Computed values

We ran r2SCAN+D3(BJ)-ATM on scandium on the zinc site in ZnO2 (zinc peroxide) (Pa-3) (1/16 substitution) and found that its net spin moment of the cell is 1 μB and its largest spin moment on one atom is 0.109 μB.
We ran hybrid DFT (HSE06) on the (001) surface of YRh2Zn4 (P42/mnm) (10.3 Å film) and found that its calculated band gap is 0.00 eV.
When InBaTeO6 (P312) is calculated with MACE-MPA-0 (machine-learned potential), the elastic constant C44 is 17.51 GPa, the Poisson's ratio (Hill average) is 0.353, the longitudinal speed of sound in a polycrystal is 4.249 km/s, the transverse speed of sound in a polycrystal is 2.027 km/s and the elastic Debye temperature is 262.2 K.
When Ga2In3P4Sb(010) surface (Cm) (t_film = 6.2 Å) is calculated with r2SCAN+D3(BJ)-ATM, the ionization energy is 5.36 eV.
When IrNdSi3 (I4mm) is calculated with rVV10+U, the density of states within about 0.2 eV of the Fermi level is 0.301 states/eV per atom, the spin polarisation near the Fermi level is 2.98 % and the largest spin moment on one atom is 2.900 μB.
When a slab cut parallel to the (110) plane of B4CO4 (~12 Å thick, indexed on the ordered crystal's axes) is calculated with BLYP, the electron affinity is 2.61 eV.
When bismuth on the tin site in SnTe2 (tin ditelluride) (I4/mmm) (1/10 substitution) is calculated with DFT-LDA, the density of states within about 0.4 eV of the Fermi level is 0.547 states/eV per atom.
When Sr5CaHfO8 (Immm) is calculated with DFT (PBEsol), the bulk modulus is 96 GPa.
We ran r2SCAN+D3(BJ) on arsenic on the selenium site (site 3 of 5) in Pt2Hf2Se5Te3 (Pm) (1/10 substitution) and found that its substitution energy is 1.46 eV.
When ZnCaP (C2/m) is calculated with HSEsol, the calculated band gap is 1.08 eV.
We ran hybrid DFT (HSE06) on chlorine on the fluorine site in GaTlK2F6 (R-3) (1/18 substitution) and found that its calculated widest gap near the Fermi level is 5.931 eV and its calculated gap between filled and empty levels is 5.931 eV.
When SnZrHf2O8 (P-42m) is calculated with hybrid DFT (HSE06), the calculated band gap is 5.73 eV.
When ZnSiO3 (zinc metasilicate) (Pnma) is calculated with MACE-MPA-0 (machine-learned potential), the volume is 8.6 Å³/atom. When ZnSiO3 (C2/c) is measured, the volume is 11.05 Å³/atom (diffraction).
We ran DFT (r2SCAN) on Sr2TiOsO6 (Fm-3m) and found that its lattice constant a is 7.843 Å.
We ran PET-OMat-S (machine-learned potential) on Al4PSb3 (Cm) and found that its volume is 27.7 Å³/atom.
When CuBaSbSe3 (P2_1/m) is calculated with DFT (PBEsol), the elastic Debye temperature is 227.1 K.
When the (100) surface of Ni7Zn3 (C2/m) (12.4 Å film) is calculated with HSE12s, the calculated band gap is 0.00 eV.
We ran r2SCAN-L on a neutral Y vacancy (site 2 of 2) in Y3TaPt12 (P4/mmm) (32-atom cell) and found that its density of states within about 0.4 eV of the Fermi level is 0.622 states/eV per atom.
When phosphorus on the tellurium site (2-fold site) in Al5Sb3Te3 (Pm) (1/9 substitution) is calculated with vdW-DF2, the net spin moment of the cell is 1 μB and the largest spin moment on one atom is 0.676 μB.
When Ti2Zr3C4N (Imm2) is calculated with DFT (PBEsol), the volume is 11.5 Å³/atom.
When MoWVGe6 (Fmm2) is calculated with DFT (PBEsol), the density of states within about 0.2 eV of the Fermi level is 0.386 states/eV per atom.
We ran SOGGA on yttrium on the scandium site in AlZnCuSc (F-43m) (1/8 substitution) and found that its density of states within about 0.4 eV of the Fermi level is 0.292 states/eV per atom.
When Nb2ScBa3O9 (P-3m1) is calculated with DFT (PBEsol), the density of states within about 0.4 eV of the Fermi level is 0.202 states/eV per atom.
When Au substituting for Cu (6-fold site) in Ni3Cu3S8 (R-3m) (1 in 6) is calculated with r2SCAN+SOC, the density of states within about 0.4 eV of the Fermi level is 0.615 states/eV per atom.